Calculated properties

When GaSi2As (R3m) is calculated with HSE06, the theoretical smallest valence-to-conduction band separation at the same k-point is 1.66 eV.

When a neutral lead monovacancy in PbS2Sr (R-3m, #166) is calculated with r2SCAN+rVV10, the M_tot(with vacancy) − M_tot(pristine) is 0.00 Bohr magnetons.

We ran RPBE on the (110) face of cubic AsCu3 and found that its DFT-RPBE adsorption energy Ead of molecularly adsorbed O2 is -0.74 eV.

We ran r2SCAN on the (201) surface of Co2NiGe3 (Cmmm) and found that its work function φ is 4.68 eV.

We ran an optimally tuned hybrid (PBE-based) on GaTeI (Pnma) and found that its tuned fraction of short-range exact exchange is 43.8 % and its spread of the WF selected for tuning is 2.45 Å².

We ran r2SCAN+rVV10 on HgBe3Te4 (P63mc) and found that its incompressibility is 55 GPa.

When Ba6Hf3O14 (C2/c, #15) is calculated with r2SCAN+rVV10, with faces that a learned potential relaxed and DFT didn't, the formation energy of a 5 nm nanoparticle from MLIP-relaxed slabs (no DFT relaxation) is -3.119 eV per atom.

When HfNi3 (Pm-3m, #221) is calculated with r2SCAN, the rms group velocity of electrons at the Fermi energy is 4.50 10⁵ m/s, the a-axis plasma frequency is 2.45 eV, the Drude plasma frequency for E ∥ b is 2.45 eV and the c-axis plasma frequency is 2.45 eV.

When Al12Ti (R-3, #148) is calculated with r2SCAN, the atomic volume is 16.0 Å³ per atom.

We ran r2SCAN on Ge64Pd (R-3m, #166) and found that its atomic volume is 22.8 Å³ per atom.

Experimentally, MgNb2O6 (Pbcn) has an optical gap of 4.2 eV (single crystal, 15 K, optical absorption edge). We ran HSE06 on MgNb2O6 (P3) and found that its theoretical smallest valence-to-conduction band separation at the same k-point is 4.93 eV and its theoretical band gap including spin-orbit coupling is 4.85 eV.

When F4KLa (P-6, #174) is calculated with PBEsol, the density is 4.62 g/cm^3.

When FrO6TaTe (Imma, #74) is calculated with r2SCANh, the ΔEf is -2.15 eV per atom.

We ran r2SCAN+rVV10 on the (100) face of Cd2MgSSe2 (Cmc2_1, #36) and found that its ionization potential is 6.53 eV.

When Ba2P (R-3m, #166) is calculated with r2SCAN+rVV10, the modulus of rigidity is 7 GPa and the Young's modulus E is 17 GPa.

We ran r2SCAN on Au3Sb4Sm2Y (Cc, #9) and found that its incompressibility is 85 GPa.

We ran r2SCAN on NS2Ti2 (R-3m, #166) and found that its density is 3.82 g/cm^3, its formation energy ΔEcp relative to the most competing phases is 79 meV per atom, its E_coh is 5.61 eV per atom and its Fermi-level density of states is 0.29 per eV per atom.

When the (010) surface of Sr12Ti10GeSiO36 (P2/m) is calculated with r2SCAN, the E_surf is 1.22 J/m^2.

When HfS36W17 (P-6m2, #187) is calculated with optB86b-vdW, the atomic volume is 18.1 Å³ per atom.

When Ac3Sb2N (Pnma) is calculated with r2SCAN, the density is 7.60 g/cm^3, the formation energy ΔEcp relative to the most competing phases is -23 meV per atom and the E_coh is 4.87 eV per atom.

Experiment gives O2Sr (I4/mmm) a volume of 13.76 Å³/atom (diffraction) and a formation enthalpy of -633.6 kJ/mol (298 K, Kubaschewski thermochemical tables). When O2Sr (I4/mmm, #139) (compare: structure) is calculated with RPBE, the V_RPBE is 15.38 Å³ per atom and the RPBE enthalpy of formation ΔHf at 0 K is -1.701 eV per atom.

When SiW9 (P4/nmm, #129) (spin-restricted) is calculated with r2SCAN, the density is 17.99 g/cm^3, the E_coh is 7.68 eV per atom and the Fermi-level density of states is 0.347 per eV per atom.

When Ag4CsSb2 (R-3m, #166) is calculated with r2SCAN+rVV10, the atomic volume is 26.7 Å³ per atom.

We ran r2SCAN+U+rVV10 on the (111) surface of Cs2Ti2O5 (C2/m) and found that its E_surf is 0.56 J/m^2.

We ran r2SCAN on Al2Au2InSn (P4/nmm, #129) and found that its theoretical Eg is 0.00 eV.

We ran r2SCAN on Be2MgO8P2 (C2/c, #15) and found that its net magnetization is 0.00 Bohr magnetons per atom.

When Cs2NaTaTe4 (P-1, #2) is calculated with r2SCAN+rVV10, the net magnetization is 0.00 Bohr magnetons per atom.

When Ga3MgN12Sb3Zn5 (Pc, #7) is calculated with HSE06, the theoretical Eg is 2.17 eV.

We ran r2SCAN on VO2(M1) (P21/c) and found that its surface energy weighted by Wulff facet area fractions is 0.41 J/m^2, its relative area of the most exposed facet family in the Wulff construction is 84 %, its equilibrium morphology flatness is 1.06, its degree of elongation of the equilibrium particle shape is 3.19, its ECS sphericity is 0.72 and its energy of formation of a 5 nm nanocrystal is -2.582 eV per atom.

We ran r2SCAN+rVV10 on BaNiO2 (Cmcm) and found that its ΔEf is -2.01 eV per atom.

We ran r2SCAN+U on InMn2O6Sb (R3, #146) and found that its density is 6.08 g/cm^3.

When the (010) face of CaNbO3 (Pnma, #62) is calculated with r2SCAN, the E_surf is 1.34 J/m^2.